First-principles data

YMgCu₄ intermetallic in F4̄3m by r2SCAN meta-GGA → E_form -0.22 eV per atom
Ta₂Nb₄AuBi intermetallic in Cmcm by r2SCAN meta-GGA → E_form -0.02 eV per atom
Cu2NiSi in Cmce by r2SCAN meta-GGA → E_form -0.21 eV per atom
Ba3Zr2S7 in P42/mnm by r²SCAN+rVV10 → E_form -2.21 eV per atom
strontium calcium molybdenum oxide Sr₂CaMoO₆ in P2₁/c by r²SCAN+rVV10 → E_form -3.00 eV per atom
LaAcAl2O6 in Fm-3m by r2SCAN meta-GGA → E_form -3.60 eV per atom
Sc₂Nb₂AlC₂Cl in R3̄m by r2SCAN meta-GGA → E_form -0.98 eV per atom
TiTa3C4 in Pm-3m by r2SCAN meta-GGA → E_form -0.81 eV per atom
yttrium silver oxide YAgO₂ in I4₁/amd by r2SCAN meta-GGA → E_form -2.38 eV per atom
Ta₇HgTeSe in P4/nmm by r²SCAN+rVV10 → E_form -0.24 eV per atom
calcium indium tin nitride CaInSn₂N₂ in P3̄m1 by r²SCAN+rVV10 → E_form -0.36 eV per atom
Tb₂Pd₂Pb intermetallic in P4/mbm by r2SCAN meta-GGA → E_form -0.92 eV per atom
Rb₂Si₄O₉ in P6₃/m by r2SCAN meta-GGA → E_form -2.85 eV per atom; vs experiment: Rb2Si4O9 (phase not stated): formation enthalpy = -1030 kcal/mol (298 K)
vanadium carbide VC in P4/mmm by r2SCAN meta-GGA → E_form -0.37 eV per atom; vs experiment: VC (Fm-3m): formation enthalpy = -100.83 kJ/mol (298 K)
iron oxide Fe₂O₃ in Imma by r²SCAN+U → E_form -1.67 eV per atom; vs experiment: Fe2O3 (R-3c): formation enthalpy = -823.5 kJ/mol (298 K, Kubaschewski thermochemical tables)
tantalum molybdenum nitride TaMo₇N₁₂ in Cm by r2SCAN meta-GGA → E_form -0.63 eV per atom
fergusonite LaNbO₄ by DFT (PBEsol) → E_form -3.21 eV per atom
cobalt indium sulfide CoIn₂S₄ in Fd3̄m by r²SCAN+rVV10 → E_form -0.68 eV per atom
TlTi₆O₄N₄ in Pmmn by r2SCAN meta-GGA → E_form -2.30 eV per atom
bismuth copper oxide Bi₂CuO₄ in P4₂/mbc by r2SCAN meta-GGA → E_form -1.05 eV per atom
cesium neodymium scandium sulfide Cs₂NdScS₄ in P2/c by r²SCAN+rVV10 → E_form -2.05 eV per atom
Mn3Co in P4/mmm by r2SCAN meta-GGA → E_form -0.10 eV per atom
manganese hafnium selenide MnHf₃Se₇ in Pnma by r²SCAN+rVV10 → E_form -1.42 eV per atom
yttrium tantalum nitride YTa₃N₆ in P2₁/m by r2SCAN meta-GGA → E_form -1.38 eV per atom